Computed values

We ran DFT (PBEsol) on Ti4Nb4C5 in Cm (+3.6% biaxial strain in the (001) plane) and found that its V/N is 13 Å³ per atom.

We ran MACE-MPA-0 (machine-learned potential) on hexagonal Co1 In1 Sn2 in P-6m2, no. 187 and found that its V/N is 22 Å³ per atom.

When ZrNb3N4 in R-3m (at 6 GPa) is calculated with DFT (PBE), the V/N is 11 Å³ per atom.

We ran rev-vdW-DF2 on hexagonal Mo1 Re1 S4 in P-6m2, no. 187 and found that its V/N is 18 Å³ per atom.

We ran PET-MAD-S 1.6 (machine-learned potential) on B3Al2P5 in R3m and found that its V/N is 15 Å³ per atom.

We ran DFT (PBEsol) on cubic Ir4 Sc1 Zr1 in F-43m, no. 216 and found that its V/N is 16 Å³ per atom.

We ran DFT (r2SCAN) on SnHfSi2O8 in Imm2 (+1.6% biaxial strain in the (001) plane) and found that its V/N is 10 Å³ per atom.

When WMoS2Te2 in P-6m2 (-1% uniaxial strain along [0001]) is calculated with PBE+D3(BJ), the V/N is 20 Å³ per atom.

We ran SevenNet-l3i5 (machine-learned potential) on orthorhombic ZnSiO<sub>3</sub> (zinc metasilicate) in Pbcm, no. 57 and found that its V/N is 14 Å³ per atom. In the lab, ZnSiO3 (C2/c) shows a volume of 11.05 Å³/atom (diffraction).

We ran DFT-LDA on CaPt2P2 in I4/mmm and found that its V/N is 16 Å³ per atom.

When orthorhombic ordered Ti<sub>0.75</sub>Zr<sub>0.25</sub>Si in Pmmm, no. 47 (ε<sub>biax</sub> = +0.8% in the (010) plane) is calculated with PET-OMat-S (machine-learned potential), the V/N is 16 Å³ per atom.

When Ti3Cu2Al2 in I4mm (-4.5% biaxial strain in the (001) plane) is calculated with MACE-MPA-0 (machine-learned potential), the V/N is 14 Å³ per atom.

When face-centered cubic palladium is calculated with DFT (PBE), the V/N is 15 Å³ per atom. When it is measured, the volume is 14.71 Å³/atom (diffraction).

When monoclinic ordered W<sub>0.5</sub>Mo<sub>0.5</sub>S<sub>1.75</sub>Se<sub>0.25</sub> in Pm, no. 6 is calculated with PBE+D3(BJ), the V/N is 18 Å³ per atom.

We ran DFT (r2SCAN) on B2 PdIn and found that its V/N is 18 Å³ per atom.

We ran PET-OMat-S (machine-learned potential) on orthorhombic ordered Ta<sub>0.5</sub>Nb<sub>0.5</sub>N in Pmm2, no. 25 (ε<sub>biax</sub> = -1% in the (010) plane) and found that its V/N is 11 Å³ per atom.

We ran PET-MAD-S 1.6 (machine-learned potential) on trigonal C3 Hf1 Mo1 Ta1 in P-3m1, no. 164 (uniaxially strained by -2.25% along [11-20]) and found that its V/N is 11 Å³ per atom.

We ran DFT (PBE) on CdO in Fm-3m and found that its V/N is 14 Å³ per atom. In experiments on CdO (Fm-3m), the volume is 12.94 Å³/atom (diffraction).

We ran SevenNet-0 (machine-learned potential) on α-iron and found that its V/N is 12 Å³ per atom. In the lab, Fe (Im-3m) shows a volume of 11.64 Å³/atom (10 K, diffraction).

When trigonal Ga1 O3 Y1 in P3m1, no. 156 is calculated with MACE-MPA-0+D3(BJ) (machine-learned potential), the V/N is 13 Å³ per atom.

When orthorhombic ordered FeS<sub>0.25</sub>Te<sub>0.75</sub> in Pmm2, no. 25 (ε<sub>biax</sub> = +1% in the (100) plane) is calculated with PET-OMat-S (machine-learned potential), the V/N is 22 Å³ per atom.

When Cr2VTe4 in C2/m (-3% biaxial strain in the (001) plane) is calculated with MACE-MPA-0 (machine-learned potential), the V/N is 23 Å³ per atom.

When trigonal La2 Lu1 O6 Y1 in P3m1, no. 156 is calculated with MACE-MPA-0 (machine-learned potential), the V/N is 15 Å³ per atom.

We ran MACE-MPA-0 (machine-learned potential) on rhombohedral ordered PbS<sub>0.5</sub>Se<sub>0.5</sub> in R-3m, no. 166 and found that its V/N is 29 Å³ per atom.